DFT results

BeZnS2 (R3m), +1.5% uniaxial strain along [0001], other dimensions held | GGA-PBEsol | average distance from each atom to its closest neighbor 2.165 Å | shortest Be–neighbor distance in the first coordination shell 2.099 Å | largest Be–ligand distance in the first coordination shell 2.184 Å
YP (Fm-3m, #225), using the LaP cell parameters | PBEsol+SOC | electronic DOS in a window of about ±0.2 eV centered on the Fermi energy 0.090 states/eV per atom
GaAs, -1.5% equibiaxial strain in (111) | GFN1-xTB (tight binding) | E_strained − E_unstrained 3.994 meV atom⁻¹ | mean in-plane normal stress in the tension-positive convention -1.837 GPa
O3-NaCoO2 (R-3m, #166), at 2.5 gigapascals | LDA | computed smallest valence-to-conduction band gap at the same k-point 0.868 eV
HfVB2 (P4/mmm, #123) | GGA-PBEsol | computed E_gap 0.00 eV
zinc-blende BeSe (F-43m) | PBE+D3 | computed smallest valence-to-conduction band gap at the same k-point 4.375 eV; vs experimental value: smallest direct gap 5.5 eV (zincblende, direct gap at zone centre)
Cs2NiF6 (Fm-3m, #225) | r²SCAN | ρ_calc 4.165 g/cc | average distance from each atom to its closest neighbor 2.095 Å | a-axis lattice constant 8.876 Å | mean distance between the nickel site and the 6 closest atoms 1.789 Å; vs experimental value: a = 8.92 Å (cubic)
α-MgH2 (P42/mnm), +0.5% uniaxial strain along [110] | GGA-PBEsol | compression modulus 51 GPa; vs experimental value: unstrained MgH2 (TiO2 type, P42/mnm): bulk modulus 45 GPa
hexagonal La2O2S, at 2 gigapascals | GGA-PBE | volume per atom 19.7 Å³/atom; vs experimental value: La2O2S (P-3m1) at ambient pressure: volume 19.70 Å³/atom (diffraction)
ZrTiN2 (P4/nmm), 2 + 2 superlattice | GGA-PBE | electronic DOS in a window of about ±0.4 eV centered on the Fermi energy 0.400 states/eV per atom
CdTe, uniaxially strained by +2.4% along [110] | Stillinger-Weber (force field) | volume per atom 34.8 Å³/atom; vs experimental value: unstrained CdTe (F-43m): volume 34.01 Å³/atom (diffraction)
L12 ScAl3, at 5 gigapascals | GGA-PBE | volume per atom 16.4 Å³/atom
Rb (Im-3m), at 3 GPa | PBE+SOC | electronic DOS in a window of about ±0.2 eV centered on the Fermi energy 0.927 states/eV per atom | average Fermi velocity 5.963 10⁵ m/s
CaHg2 (P6/mmm, #191) | GGA-PBEsol (remark: without LO-TO splitting) | highest-frequency Γ mode without LO–TO splitting 128 cm-1
Ag | PBE+D3(BJ) | electronic DOS in a window of about ±0.2 eV centered on the Fermi energy 0.264 states/eV per atom | average Fermi velocity 14.22 10⁵ m/s | directionally averaged bare plasma frequency 9.203 eV | mean ρ_0 × λ over crystal directions 8.384 10⁻¹⁶ Ω m²; vs experimental value: plasma energy 9.1 eV (300 K, infrared Drude fit)
alpha-NiS (P63/mmc) | LDA | electronic DOS in a window of about ±0.2 eV centered on the Fermi energy 0.600 states/eV per atom